Comparing methods with experiment: volume

C10H14CoN8O2 (C2/m)
- calculated, r2SCAN+rVV10: 9.98 Å³/atom
- experiment: 10.68 Å³/atom (293 K, diffraction)

RbGa3P6O20 (C2221)
- calculated, r²SCAN: 13.21 Å³/atom
- experiment: 13.16 Å³/atom (298 K, diffraction)

C10H6F2N4 (P-1)
- calculated, r2SCAN+D4: 10.14 Å³/atom
- calculated, HSE06+D3: 10.45 Å³/atom
- calculated, r2SCAN+rVV10: 9.9 Å³/atom
- calculated, rVV10: 10.08 Å³/atom
- calculated, BEEF-vdW: 11.17 Å³/atom
- experiment: 10.78 Å³/atom (293 K, diffraction)

Na2Cu2TeO6 (C2/m)
- calculated, GGA-PBEsol: 12.4 Å³/atom
- calculated, r²SCAN: 12.26 Å³/atom
- calculated, GGA-PBE: 13 Å³/atom
- calculated, SevenNet-0 (machine-learned potential): 12.94 Å³/atom
- calculated, MACE-MPA-0 (machine-learned potential): 13.11 Å³/atom
- experiment: 12.23 Å³/atom (200 K, diffraction)

Pb2Cu(OH)2Cl3 (I41/acd)
- calculated, r2SCAN+rVV10: 17.77 Å³/atom
- experiment: 18.17 Å³/atom (293 K, diffraction)

Dy9Sb5O5 (P4/n)
- calculated, r²SCAN: 22.43 Å³/atom
- experiment: 22.41 Å³/atom (296 K, diffraction)

MgLu (Pm-3m)
- calculated, LDA: 23.63 Å³/atom
- calculated, vdW-DF-cx: 25.06 Å³/atom
- calculated, PET-OMAD-S (machine-learned potential): 24.58 Å³/atom
- calculated, r²SCAN: 25.71 Å³/atom
- calculated, rev-vdW-DF2: 25.13 Å³/atom
- experiment: 25.33 Å³/atom (diffraction)
- experiment: 25.89 Å³/atom (diffraction)

AgTaO(SeO3)2 (Cmcm)
- calculated, MACE-MPA-0+D3(BJ) (machine-learned potential): 14.26 Å³/atom
- calculated, r2SCAN+D3(BJ): 13.79 Å³/atom
- calculated, r2SCAN+rVV10: 13.72 Å³/atom
- calculated, HSE06+D3: 14.28 Å³/atom
- calculated, rev-vdW-DF2: 13.96 Å³/atom
- experiment: 13.96 Å³/atom (293 K, diffraction)